First-principles data

According to HSE06, a sheet of GaTe has a theoretical smallest direct gap of 2.758 eV. At the PBE+D4 level, a sheet of LiBr (lithium bromide) (biaxial in-plane strain ε = +1.6%) shows an ionization energy of 7.25 eV. At the r2SCAN+D3(BJ) level, trigonal PbGeP2 [P3m1, trigonal] shows a mean electron mass of 0.32 m_e. At the PET-MAD-S 1.6 (machine-learned potential) level, rhombohedral Sn4S7Se [R3m, rhombohedral] shows an energy of formation of -0.51 eV/atom. At the PET-OMAD-S (machine-learned potential) level, rhombohedral CdHgSeTe [R3m, rhombohedral] shows a volume of 31.4 Å³/atom. According to PBEsol, tetragonal Al5As2Sb3 [I-4m2, tetragonal] (+1% (001) biaxial strain) has a volume of 26.9 Å³/atom. According to PBE, monoclinic Cd5Be3Te8 (cadmium beryllium telluride) [Cm, monoclinic] has an energy of formation of -0.36 eV/atom. According to PBEsol, monoclinic Nb6C5 has a density of states within about 0.4 eV of the Fermi level of 0.340 states/eV per atom. At the PBE level, tetragonal Pt2NCl [P42, tetragonal] (+1.5% (001) biaxial strain) (remark: doubtful) shows a lattice constant a of 7.624 Å, a lattice constant c of 5.901 Å, a density of 8.513 g/cm³ and a strain normal to the (001) plane of -0.905 %. According to SevenNet-l3i5+D3(BJ) (machine-learned potential), tetragonal HSe [P41212, tetragonal] has a shear modulus (Hill average) of 10.14 GPa, a Young's modulus (Hill average) of 26.50 GPa, an elastic constant C11 of 43.81 GPa, an elastic constant C12 of 16.49 GPa, an elastic constant C13 of 16.01 GPa and an elastic constant C33 of 26.87 GPa. At the r2SCAN+D3(BJ) level, trigonal Bi2Sb4Te9 [P-3m1, trigonal] (-3% (0001) biaxial strain) shows a lattice constant a of 4.186 Å, a lattice constant c of 32.15 Å, a density of 6.991 g/cm³, a mean distance to the nearest neighbour of 3.026 Å, a shortest distance from Te to its first shell of neighbours of 2.975 Å and a longest distance from Te to its first shell of neighbours of 3.218 Å. At the PBEsol level, PtCoPd [Imm2] (on the lattice of FeCoPd) shows a net moment of 0.85 μB/atom. According to PBE, orthorhombic Al4As3Sb [Pmm2, orthorhombic] has a theoretical band gap of 0.87 eV. According to optB88-vdW, Ga5BN4Sb2 [P3m1] has a density of states within about 0.4 eV of the Fermi level of 0.134 states/eV per atom. At the r2SCAN level, tetragonal Sr2FeTaO6 (strontium iron tantalum oxide) [P4/mmm, tetragonal] (ε_[100] = +1.6%, uniaxial) shows a lattice constant c of 8.063 Å, a density of 6.581 g/cm³, a mean distance to the nearest neighbour of 2.110 Å, a shortest distance from O to its first shell of neighbours of 1.952 Å, a longest distance from O to its first shell of neighbours of 2.080 Å and a mean transverse strain of -0.375 %. At the PBEsol level, vacancy-ordered double perovskite Cs2SnCl6 [Fm-3m] (-3% biaxial strain in the (001) plane) shows a volume of 29.7 Å³/atom. When unstrained Cs2SnCl6 (Fm-3m) is measured, the volume is 30.77 Å³/atom (diffraction). At the r2SCAN level, orthorhombic BaRbFe4As4 (barium rubidium iron arsenide) [Cmmm, orthorhombic] (antiferromagnetic order between adjacent (001) planes) (remark: doubtful: it includes the strain energy of another functional's geometry) shows an energy relative to the ferromagnetic start of -359.1 meV per Fe atom. According to PBE+U, orthorhombic Gd3ZnGe2 (gadolinium zinc germanide) [Pnma, orthorhombic] has a largest spin moment on one atom of 7.030 μB. At the PBE level, Y2TiAlO6 [P4/mmm] (remark: without LO-TO splitting) shows a top optical phonon of 728 cm-1. At the PBE level, cubic intermetallic LaSn3 [Pm-3m, cubic] (in the unit cell of LaPb3) (remark: doubtful) shows a density of states within about 0.2 eV of the Fermi level of 0.641 states/eV per atom and a mean Fermi velocity of 5.395 10⁵ m/s. At the mBJ level, hexagonal WMoS2Se2 [P-6m2, hexagonal] (+1.2% (0001) biaxial strain) shows a theoretical band gap of 0.30 eV. When WMoS2Se2 (alloy, P63/mmc) is measured, the optical gap is 1.74 eV (nanostructure, UV-Vis absorbance). According to MACE-MPA-0 (machine-learned potential), rhombohedral intermetallic NiAgPt2 [R-3m, rhombohedral] has an energy of formation of -0.03 eV/atom. According to r2SCAN+D3(BJ), InP (indium phosphide) (ε_[110] = -1.5%, uniaxial) has a theoretical smallest direct gap of 1.049 eV. Measurements on unstrained InP (F-43m) find a band gap of 1.34 eV (298 K). According to HSE06@PBE, MgCd3Se4 [Amm2] has a theoretical smallest direct gap of 1.689 eV.